formula & symmetry & case & method & remark & result & measured \\
\hline
an isolated pair of neutral Si and Hf atoms & - & lowest electronic state found, relative to the separate atoms & scalar-relativistic CCSD(T) & not checked against measurements; lacks spin-orbit coupling, which matters here & interaction energy (0.9 Å apart) 185.1 eV; interaction energy (1 Å apart) 118.9 eV; interaction energy (1.1 Å apart) 76.23 eV; interaction energy (1.2 Å apart) 48.80 eV; interaction energy (1.3 Å apart) 31.22 eV; interaction energy (1.4 Å apart) 19.82 eV & - \\
NH2/NH-terminated amorphous Si3N4 (4.3 NH2/nm², 4.3 NH/nm²) & - & reaction BuNH2 → C4H11N* (in which the surface's N-Si bond parts; BuNH2 = butylamine), supercell area 1.16 nm², p_gas = 10 Pa & transition-state theory on optB88-vdW//r2SCAN+rVV10 & r2SCAN+rVV10 missed its lab check on sticking probabilities; its edge-sharing tetrahedra may be unusually reactive; one patch of a glass that a learned potential made; the slab has a lower form & Arrhenius activation energy of the reaction from the adsorbed state (250 °C) 0.99 eV; log10 of the rate constant of the reaction from the adsorbed state in s⁻¹ (250 °C) 3.7; log10 of the forward rate per site in s⁻¹, ignoring the reverse reaction (250 °C) -2.5 & - \\
gas-phase reaction Ti(NEt2)(OMe)3 → TiH(OMe)3 + EtN=CHMe & - & - & CCSD(T)//PBE0-D3(BJ) & not checked against measurements & reaction enthalpy at 298 K 171.8 kJ/mol & - \\
elementary step CH2CO* + * → CH2C* + O* on Pt(111) & - & - & r2SCAN+rVV10//rev-vdW-DF2 & not checked against measurements & reaction energy (each species adsorbed separately) 0.37 eV & - \\
gaseous IrCl(CO) & - & name: carbonylchloroiridium & ωB97M-V//ωB97X-D3(BJ) & - & Ir 6s share of the extra electron's orbital in the relaxed anion 48 %; Ir 5d share of the extra electron's orbital in the relaxed anion 47 %; root-mean-square radius of the extra electron's orbital in the relaxed anion 1.6 Å & - \\
a-SiO2 substrate with 4.1 OH per nm² after the Ru(PhEt)(Et-chd) precursor has reacted with a surface O-H group to give bound O-Ru(PhEt)(Et-chd·H) & - & H2 adsorbed, supercell area 1.45 nm², p_gas = 10 Pa & transition-state theory on optB88-vdW//r2SCAN+rVV10 & not checked against measurements; one patch of a glass that a learned potential made; the precursor's own reaction is doubtful; the slab has a lower form & log10 of the equilibrium fractional coverage by the intact molecule, ignoring reactions (250 °C) -7.7 & - \\
wurtzite Al0.67Sc0.33N with B on 8.33% of the cation sites & - & (0001) film at -1% biaxial strain, one quasi-random Al28Sc16B4N48 cell, uniform polarization reversal through the layered hexagonal structure & GGA-PBEsol & not checked against measurements & switching barrier 203.5 meV per formula unit; energy of the reversed state relative to the start, with the dopants left in place 17.4 meV per formula unit & - \\
bare W(110) & - & full inhibitor layer of aniline (bound by aniline → C6H6N* + ½ H2), 1.48 nm² cell, 2.0 molecules per nm² & r2SCAN+rVV10 & this method missed its lab check on layers' densities and losses; the full layer's count is a toss-up & mean reaction energy per molecule -2.94 eV; reaction energy of putting back the most weakly held molecule -2.83 eV & - \\
reduced-density amorphous InGaZnO4 (ρ = 5.24 g cm⁻³) & - & Ga atom (bonded to 4 O; 3.37 Å from the defect) at an O vacancy holding one H (charge +1; as H on metal; the missing O was bonded to 2 In and 2 Zn; nearest metals In at 2.0 Å, Zn at 2.2 Å, In at 2.2 Å, Zn at 2.3 Å and Ga at 3.4 Å) & HSE06 on r2SCAN geometries & such values missed their lab check; a learned potential made the glass & quadrupole coupling C_Q of ⁷¹Ga 24.3 MHz & - \\
W in place of one Sc atom 2.6 Å below the Al/Sc-terminated Al3Sc(111) surface & - & - & r2SCAN+rVV10 on rescaled rev-vdW-DF2 geometries & the same calculation in rev-vdW-DF2 missed its lab check on pure metals & substitution energy (W taken from solid W, Sc returned to solid Sc) 1.63 eV; segregation energy (from the like site 4.9 Å deep, negative if this site is favored) -0.43 eV & - \\
VSi2 & P6222 & interstitial N & PBEsol + defect scattering theory & not checked against measurements; only the initial slope, as a whole at.% may add far less & residual resistivity in the dilute limit (averaged over directions) 48.9 μΩ cm per at.% & - \\
bcc W(110)–fcc Cu(111) heterointerface (interfacial Cl, Γ = 7 atoms/nm²) & - & lower crystal first, 14:18 ratio of surface cells, max. strain 1.3%, 6° between close-packed directions of adjacent crystals & r²SCAN & this method missed its lab check; an idealized interface; the parted faces rebuild & work of separation (at the weakest cut) 0.98 J/m² & - \\
LuAuSi & P-6m2 & - & r²SCAN & - & lattice constant a 4.280 Å; lattice constant c 7.187 Å & a = 4.267 Å (single crystal, single-crystal diffractometry) \\
CaZnSi & P63/mmc & structure optimized with r2SCAN & LAK + Boltzmann transport with a constant mean free path & not checked against measurements & transverse orbital magnetoresistance Δρ/ρ (averaged over three axes, with field times mean free path at 100 T nm) 2.2 %; transverse orbital magnetoresistance Δρ/ρ (averaged over three axes, with field times mean free path at 1000 T nm) 150 %; longitudinal orbital magnetoresistance Δρ/ρ (averaged over three axes, with field times mean free path at 100 T nm) 0.15 %; longitudinal orbital magnetoresistance Δρ/ρ (averaged over three axes, with field times mean free path at 1000 T nm) 2.9 % & - \\
gas-phase dissociation InMe(dmp) → In(dmp) + CH3 & - & dmp: 3-dimethylaminopropyl & B2GP-PLYP-D3(BJ)//ωB97X-D3(BJ) & not checked against measurements & bond dissociation energy at 0 K 1.16 eV & - \\
gas-phase dissociation SiH(NEt2) → SiH + NEt2 & - & - & CCSD(T)//ωB97X-D3(BJ) & not checked against measurements & bond dissociation energy at 0 K 4.08 eV & - \\